First-principles data

1. monoclinic Lu3AlC2F4 (Cm, no. 8), on the lattice of Lu3ScC2F4: PBEsol computed minimum direct energy gap 1.667 eV
2. rhombohedral KRhSe2 (R3m, no. 160), +3% biaxial strain in the (0001) plane, other dimensions held: r2SCAN computed minimum direct energy gap 1.143 eV
3. cubic methane (CH4) (I-43m, no. 217), at 0.5 GPa: DD-r2SCANH computed minimum direct energy gap 12.72 eV
4. tetragonal MgAg2SnS4 (P-42m, no. 111), -2% biaxial strain in the (001) plane: DSH computed minimum direct energy gap 2.266 eV
5. tetragonal AlB4N5 (I-4m2, no. 119): r2SCAN50 computed minimum direct energy gap 8.141 eV
6. Cd2Hg2Se3Te (P3m1): N12-SX computed minimum direct energy gap 0.231 eV
7. orthorhombic ordered Zn0.5Cd0.5I2 (P2221, no. 17), on the lattice of ZnCdAt4: r2SCAN computed minimum direct energy gap 3.166 eV
8. cassiterite (tin dioxide): GW (G0W0@PBEsol) computed minimum direct energy gap 2.733 eV [measured: band gap 3.6 eV (bulk)]
9. ZrSi5C6 (R3), on the lattice of TiSi5C6: PBEsol computed minimum direct energy gap 1.721 eV
10. moganite (SiO2) (C2/c), +1.5% biaxial strain in the (100) plane: HSE06 computed minimum direct energy gap 7.775 eV, strain energy 0.818 meV per atom, mean in-plane stress σ_∥ (positive = tensile) 0.697 GPa [measured: unstrained SiO2 (P42/mnm): optical gap 8.75 eV (single crystal, 290 K, optical absorption threshold)]
11. tetragonal lead tetrafluoride (PbF4) (I4/mmm, no. 139), +0.5% biaxial strain in the (001) plane: HSE06@PBE computed minimum direct energy gap 4.087 eV
12. Rb3La3S3Te2Se (Cm), on the lattice of K3La3S3Te2Se: HSE06 computed minimum direct energy gap 2.945 eV
13. rhombohedral KGeSb (R3m, no. 160): PBEsol+D3(BJ) computed minimum direct energy gap 0.326 eV
14. monoclinic Mg2Cd4S3Se3 (P2/m, no. 10): r2SCAN+D3(BJ) computed minimum direct energy gap 1.052 eV
15. tetragonal ordered Mg0.25Zn0.75O (I-42m, no. 121), +0.5% uniaxial strain along [100]: GW (G0W0@HSE06) computed minimum direct energy gap 3.802 eV [measured: Mg0.25Zn0.75O (alloy, P63mc): band gap 3.83 eV (film, optical absorption)]
16. trigonal RbLaSnBr6 (P312, no. 149): HSE03 computed minimum direct energy gap 4.085 eV
17. monoclinic CuAlSTe (Cc, no. 9), +2% biaxial strain in the (001) plane: HSE06 computed minimum direct energy gap 2.405 eV
18. trigonal InGa3Al2As6 (P3m1, no. 156): M05-2X computed minimum direct energy gap 3.511 eV
19. tetragonal potassium orthovanadate (K3VO4) (I-42m, no. 121), +2% biaxial strain in the (001) plane, other dimensions held: HSE06 computed minimum direct energy gap 5.098 eV
20. tetragonal InAl2Sb3 (I-4m2, no. 119): LDA computed minimum direct energy gap 0.548 eV
21. Ge3Si (R3m): LDA computed minimum direct energy gap 0.369 eV
22. trigonal silicon disulfide (SiS2) (P3221, no. 154): r2SCAN-L computed minimum direct energy gap 2.819 eV
23. monoclinic Sr2HfSnO6 (C2/m, no. 12): r2SCAN+D3(BJ)-ATM computed minimum direct energy gap 5.072 eV
24. Zr2S3Te (Pm): HSEsol computed minimum direct energy gap 0.576 eV